Calculated properties

SrCuGe (P63/mmc) by HSE -> cell volume per atom 23.9 Å³/atom
SbCrO3 (R3c) by r²SCAN -> magnetic moment per atom 0.00 μB/atom
TaHfV2N4 (Pmm2), fixed TaNbV2N4 cell by optPBE-vdW -> calculated bandgap 0.00 eV
half-Heusler ZrRuTe by AM05 (remark: doubtful) -> electron band mass 0.45 m_e
MgZnSSe (P-4m2), (001) biaxial strain, ε = +2% by GGA-PBEsol -> strain energy 3.398 meV per atom, avg. in-plane stress (+ = tension) 1.185 GPa
BaPbW2O8 (I-4m2) by r2SCAN+rVV10 -> cell volume per atom 18.0 Å³/atom
Ag2ZnIn (I-4m2) by r²SCAN -> density of states within about 0.2 eV of the Fermi energy 0.290 states/eV per atom, average vF 10.09 10⁵ m/s, direction-averaged Drude plasma frequency 7.333 eV, ħω_p,ab 7.751 eV, ħω_p,c 6.418 eV, directionally averaged resistivity–mean free path product 11.15 10⁻¹⁶ Ω m²
rhombohedral barium titanium oxide by RS-DDH -> calculated bandgap 3.89 eV [measured: BaTiO3 (P4mm): band gap 3.1 eV (bulk)]
lanthanum fluoride sulfide (P-6m2) by LDA (VWN) -> calculated bandgap 1.48 eV [measured: LaSF (P4/nmm): band gap 2.71 eV (powder, diffuse reflectance)]
Ti2NbV3N6 (R3) by PET-OMat-S (machine-learned potential) -> lowest Γ-point phonon frequency excluding acoustic modes (imaginary reported as negative) 164.9 cm-1
TlSbF4 (C2) by GGA-PBEsol (remark: without LO-TO splitting) -> highest Γ-point phonon frequency 473 cm-1
Rb2HgSiSe4 (I-42m) by GGA-PBEsol -> lowest Γ-point phonon frequency excluding acoustic modes (imaginary reported as negative) 35.96 cm-1, ε∞ (isotropic average) 5.684, zero-frequency electronic refractive index (directional average) 2.384
Al5As2Sb3 (I-4m2), +1% biaxial strain in the (001) plane by HSE -> calculated bandgap 1.41 eV
SrNiGa3 (I4mm) by SevenNet-l3i5 (machine-learned potential) -> formation enthalpy -0.47 eV per atom
Li2Ba2ZrS5 (C2/m), -0.5% biaxial strain in the (001) plane by GGA-PBEsol (remark: doubtful) -> ε∞ (isotropic average) 6.258, zero-frequency electronic refractive index (directional average) 2.502
W3VC2N2 (R-3m) by HSE (remark: doubtful: it includes the strain energy of another functional's geometry) -> formation enthalpy 0.02 eV per atom